Computed values

## Hg5CdS3Se3 (P3m1)
PET-OMat-S (machine-learned potential) results
elastic constant C44: 13.16 GPa
Poisson's ratio (Hill average): 0.348
longitudinal speed of sound in a polycrystal: 3.053 km/s
transverse speed of sound in a polycrystal: 1.473 km/s
elastic Debye temperature: 160.9 K

## Ag-In compound Ag3In2 (P-3m1)
MACE-MPA-0 (machine-learned potential) results
elastic constant C44: 13.98 GPa
Poisson's ratio (Hill average): 0.394
longitudinal speed of sound in a polycrystal: 2.991 km/s
transverse speed of sound in a polycrystal: 1.250 km/s
elastic Debye temperature: 150.0 K

## chromium telluride (Cr3Te4) (R-3), on the lattice of Mo3Te4
PET-OMat-S (machine-learned potential) results
elastic constant C44: 19.59 GPa
Poisson's ratio (Hill average): 0.165
longitudinal speed of sound in a polycrystal: 2.428 km/s
transverse speed of sound in a polycrystal: 1.538 km/s
elastic Debye temperature: 169.8 K

## ZnInAsS (R3m)
GGA-PBEsol results
elastic constant C44: 23.85 GPa
Poisson's ratio (Hill average): 0.308
longitudinal speed of sound in a polycrystal: 4.405 km/s
transverse speed of sound in a polycrystal: 2.322 km/s
elastic Debye temperature: 268.1 K

## Mg4ZrTaFe2Rh8 (I4/mmm)
PET-OMat-S (machine-learned potential) results
elastic constant C44: 83.89 GPa
Poisson's ratio (Hill average): 0.306
longitudinal speed of sound in a polycrystal: 5.337 km/s
transverse speed of sound in a polycrystal: 2.820 km/s
elastic Debye temperature: 380.1 K

## GaBN2 (R3m)
PET-OMAD-S (machine-learned potential) results
elastic constant C44: 137.3 GPa
Poisson's ratio (Hill average): 0.264
Vickers hardness (empirical estimate): 20.50 GPa
longitudinal speed of sound in a polycrystal: 8.973 km/s
transverse speed of sound in a polycrystal: 5.081 km/s
elastic Debye temperature: 822.0 K

## Ca2MnCl6 (R-3)
r²SCAN+rVV10 results
elastic constant C44: 6.08 GPa
largest spin moment on one atom: 4.532 μB
Poisson's ratio (Hill average): 0.267

## lithium strontium chromium oxide (Li2SrCrO4) (I-42m)
SevenNet-l3i5 (machine-learned potential) results
elastic constant C44: 35.31 GPa
Poisson's ratio (Hill average): 0.302
longitudinal speed of sound in a polycrystal: 5.700 km/s
transverse speed of sound in a polycrystal: 3.037 km/s
elastic Debye temperature: 439.3 K

## Mn6ZnGeN2 (P4/mmm)
MACE-MPA-0 (machine-learned potential) results
elastic constant C44: 64.81 GPa
Poisson's ratio (Hill average): 0.267
longitudinal speed of sound in a polycrystal: 5.428 km/s
transverse speed of sound in a polycrystal: 3.062 km/s
elastic Debye temperature: 454.4 K

## Ru-Al compound RuAl2 (Fm-3m)
LDA results
elastic constant C44: 40.26 GPa
Poisson's ratio (Hill average): 0.359
longitudinal speed of sound in a polycrystal: 5.990 km/s
transverse speed of sound in a polycrystal: 2.812 km/s
elastic Debye temperature: 374.1 K
experimental value: RuAl2 (orthorhombic TiSi2 type, Fddd): Debye temperature = 520 K (ceramic, from elastic constants, ultrasonic pulse echo)

## ordered Fe3Sn0.5Ge0.5 (P4/mmm)
MACE-MPA-0 (machine-learned potential) results
elastic constant C44: 104.3 GPa
Poisson's ratio (Hill average): 0.333
longitudinal speed of sound in a polycrystal: 5.218 km/s
transverse speed of sound in a polycrystal: 2.613 km/s
elastic Debye temperature: 371.0 K

## LiScSeTe (R3m)
PET-OMat-S+D3(BJ) (machine-learned potential) results
elastic constant C44: 8.46 GPa
Poisson's ratio (Hill average): 0.420
longitudinal speed of sound in a polycrystal: 3.263 km/s
transverse speed of sound in a polycrystal: 1.213 km/s
elastic Debye temperature: 135.7 K

## Hf-Cr-Zn compound Hf2CrZn (P4/mmm)
MACE-MPA-0 (machine-learned potential) results
elastic constant C44: 58.82 GPa
Poisson's ratio (Hill average): 0.296
longitudinal speed of sound in a polycrystal: 3.900 km/s
transverse speed of sound in a polycrystal: 2.099 km/s
elastic Debye temperature: 268.4 K

## Y2PdMn3Al4 (P-4m2)
PET-OMat-S (machine-learned potential) results
remark: doubtful: it relaxed to a cell whose proportions differ from the given one's by over 8%
elastic constant C44: 43.04 GPa
Poisson's ratio (Hill average): 0.303
longitudinal speed of sound in a polycrystal: 4.487 km/s
transverse speed of sound in a polycrystal: 2.387 km/s
elastic Debye temperature: 302.2 K

## Zn5HgS4Se2 (P3m1)
SevenNet-0 (machine-learned potential) results
elastic constant C44: 19.58 GPa
Poisson's ratio (Hill average): 0.332
longitudinal speed of sound in a polycrystal: 4.236 km/s
transverse speed of sound in a polycrystal: 2.124 km/s
elastic Debye temperature: 251.5 K

## Zr-Ni compound Zr8Ni (I4/mmm)
EAM (force field) results
remark: doubtful: it relaxed to a cell whose proportions differ from the given one's by over 8%
elastic constant C44: 66.04 GPa
Poisson's ratio (Hill average): 0.375